Formula & Symmetry & System & Theory & Result & lab value \\
\hline
monoclinic BaV$_3$O$_8$ & P2$_1$/m & - & PBE+U & ΔE$_f$ -2.6 eV/atom & - \\
monoclinic Pb$_3$Ge$_7$ & Cm & - & rev-vdW-DF2 & calculated band-gap energy 0.0 eV & - \\
cubic Ti$_3$SiC$_4$ & P$\bar{4}$3m & - & PBEsol & harmonic mean of the directional hole effective masses 1.241 mₑ & - \\
6H-ZnSe & P63mc & +3% uniaxial strain along [1-100] & PBEsol & mean ε$_{trans}$ -0.870 % & - \\
monoclinic InGaS$_3$ & C2/m & (100) biaxial strain, ε = +2% & PBE & calculated E$_g$ (direct) 0.529 eV & unstrained InGaS3 (P61): band gap = 2.73 eV (imaging spectroscopic ellipsometry) \\
WTiV2O8 & P2/m & - & TPSS & magnetic moment 0.3 Bohr magnetons per atom & - \\
trigonal Zr$_{10}$AlGaSb$_6$ & P$\bar{3}$1m & - & r2SCAN & N(E) within ~0.4 eV of E$_F$ 0.448 states/eV per atom & - \\
CuBr-IV & P4/nmm & - & optB88-vdW & lowest ω$_{opt}$(Γ) (< 0 if imaginary) 62.23 cm^-1 & - \\